DFT results

r²SCAN gives Sr3SnO4 (Pmn21, #31) a volume of 17 Å³/atom.

r²SCAN+U predicts that Gd2Ni2O5 (P4/mmm, #123) has a volume of 12 Å³/atom.

r²SCAN gives PdIn31S32 (Cm, #8) a volume of 24 Å³/atom.

As measured, WSb2O6 (P-1) has a volume of 14.04 Å³/atom (295 K, diffraction). r²SCAN predicts that WSb2O6 (P-1, #2) has a volume of 14 Å³/atom.